TiIr intermetallic in Pm-3m, cubic was studied in vdW-DF-cx, where its DOS within ~0.2 eV of E_F equals 1.542 states/eV per atom and its average electron speed at the Fermi level equals 3.453 10⁵ m/s. 1T-NbS2 in P-3m1 was studied in r²SCAN+D3(BJ), where its atomic volume equals 19.2 Å³ per atom. Within HSE06@PBE, CaIrO3-type Ga2O3 in Cmcm is found to have a computed min. direct gap of 3.081 eV. In the lab, Ga2O3 (β, C2/m) shows a smallest direct gap of 4.9 eV (ARPES). Within mBJ, lead cadmium sulfide (PbCd4S5) in Imm2, orthorhombic is found to have a hole conductivity effective mass (directional harmonic mean) of 2.551 m_0. Within PBEsol, nickel iron titanium oxide (NiFe2TiO6) in R3, rhombohedral is found to have a single-crystal elastic constant C13 of 168.0 GPa, a single-crystal elastic constant C33 of 318.5 GPa, a single-crystal elastic constant C44 of 70.65 GPa, a maximum atom-resolved spin moment of 3.486 μ_B, a polycrystalline Poisson's ratio ν (Hill average) of 0.343 and a polycrystalline longitudinal elastic wave velocity v_l of 7.589 km s⁻¹. Within PBEsol, hafnium zirconium oxide (Hf3ZrO8) in Amm2, orthorhombic ((001) in-plane biaxial strain of +3%) (remark: without LO-TO splitting) is found to have a maximum zone-center phonon frequency (no LO-TO splitting) of 631 cm-1. inverse Heusler CoFe2Ge was studied in rMS-RPBEl, where its net magnetization equals 1.26 Bohr magnetons per atom. As measured, CoFe2Ge (F-43m) has a saturation moment per atom of 1.35 μB (polycrystal, 5 K, SQUID magnetometry at 5 T). Ca3Ni8In in R3m (at 15 GPa) was studied in SG4, where its atomic volume equals 13.0 Å³ per atom. Rh7Pt intermetallic in Fmm2, orthorhombic was studied in PET-OMat-S (machine-learned potential), where its lowest zone-centre optic mode frequency (negative when imaginary) equals 108.2 cm-1. scandium chromium carbide (ScCr4C4) in I4/m, tetragonal (at 2 gigapascals) was studied in r2SCAN, where its cell parameter a equals 7.737 angstrom, its c-axis lattice parameter equals 3.057 angstrom, its density equals 5.462 g cm⁻³, its average nearest-neighbor distance equals 1.953 angstrom, its shortest Cr–neighbor distance in the first coordination shell equals 1.885 angstrom and its maximum first-shell bond length around chromium equals 1.946 angstrom. Within HISS, SmHO2 in P21/m is found to have a maximum atom-resolved spin moment of 4.879 μ_B. Within TM, CoCuSb2O7 in C2, monoclinic (at 8 gigapascals) is found to have a net magnetization of 0.35 Bohr magnetons per atom.